1. monoclinic WSSe [Cm]: r²SCAN+rVV10 harmonic average of the effective mass of holes over crystal directions 0.738 m_0
2. fluorite-type SrF2: vdW-DF harmonic average of the effective mass of holes over crystal directions 2.381 m_0
3. W2MoTe3SSe2, 2D slab: DFT (r2SCAN) harmonic average of the effective mass of holes over crystal directions 0.504 m_0, ΔE_mix vs. isostructural 2D W2MoS4Se2 and 2D W2MoTe4Se2 18.28 meV/atom
4. Cd2HgCl6 [C2/m]: PBEsol+D3(BJ) harmonic average of the effective mass of holes over crystal directions 1.544 m_0
5. monoclinic SnGeSi18 [Cm]: SCAN harmonic average of the effective mass of holes over crystal directions 0.242 m_0
6. Sr2HfZrO6 [P4/mbm]: DFT (PBEsol) (remark: doubtful) harmonic average of the effective mass of holes over crystal directions 2.622 m_0
7. monoclinic MgPb3I8 [P2/m], 2D slab, 1L: PBE+D3(BJ) harmonic average of the effective mass of holes over crystal directions 1.932 m_0
8. β-Y2Si2O7 [C2/m]: DFT (PBE) harmonic average of the effective mass of holes over crystal directions 2.580 m_0
9. PbSe, 2D slab: DFT (PBE) harmonic average of the effective mass of holes over crystal directions 0.137 m_0
10. ZnSiO3 [R32]: DFT (PBE) (remark: doubtful) harmonic average of the effective mass of holes over crystal directions 1.335 m_0
11. orthorhombic FeTeS [Pmn2_1]: DFT (PBE) harmonic average of the effective mass of holes over crystal directions 0.652 m_0
12. orthorhombic GeS: rev-vdW-DF2 (remark: doubtful) harmonic average of the effective mass of holes over crystal directions 0.474 m_0; vs expt.: hole mass = 1.59 m_e (orthorhombic layered, along b, 77 K, ARPES)
13. Bi3SbSeTe5 [Cm], sheet, 3 layers: PBE+D3(BJ) harmonic average of the effective mass of holes over crystal directions 0.628 m_0
14. MnP2GeSe6 [C2]: rev-vdW-DF2 harmonic average of the effective mass of holes over crystal directions 0.658 m_0, maximum local spin moment 4.163 Bohr magnetons
15. W2Se3Te [C2/m], sheet, 2 layers: rev-vdW-DF2 harmonic average of the effective mass of holes over crystal directions 1.098 m_0
16. monoclinic ZnSnO3 [C2/m]: DFT (PBEsol) (remark: doubtful) harmonic average of the effective mass of holes over crystal directions 1.647 m_0
17. monoclinic Sn4Se5S3 [Cm]: PBE+D3(BJ) harmonic average of the effective mass of holes over crystal directions 0.764 m_0
18. monoclinic YSc4Al2InN8 [Pm]: DFT (PBEsol) harmonic average of the effective mass of holes over crystal directions 0.506 m_0, energy of mixing ΔE_mix (reference states: YSc4In3N8 and YSc4Al3N8, both in space group Pm) 8.740 meV/atom
19. monoclinic In2AlPAs2 [Cm]: DFT (LDA) (remark: doubtful: the gap is so narrow that the bands may be inverted) harmonic average of the effective mass of holes over crystal directions 0.057 m_0
20. tetragonal NaTlGa2Te4 [I422]: WC harmonic average of the effective mass of holes over crystal directions 0.475 m_0
21. monoclinic Bi2BrI5 [Cm]: r²SCAN+D4 (remark: doubtful) harmonic average of the effective mass of holes over crystal directions 1.188 m_0
22. La2AlGaO6 [R-3]: DFT (PBE) (remark: doubtful) harmonic average of the effective mass of holes over crystal directions 1.628 m_0
23. trigonal Mg3SiGe2N3P3 [P31m]: optB88-vdW harmonic average of the effective mass of holes over crystal directions 0.358 m_0
24. trigonal ZrSSe [P3m1], 2D slab, 5 ML: DFT (r2SCAN) harmonic average of the effective mass of holes over crystal directions 0.246 m_0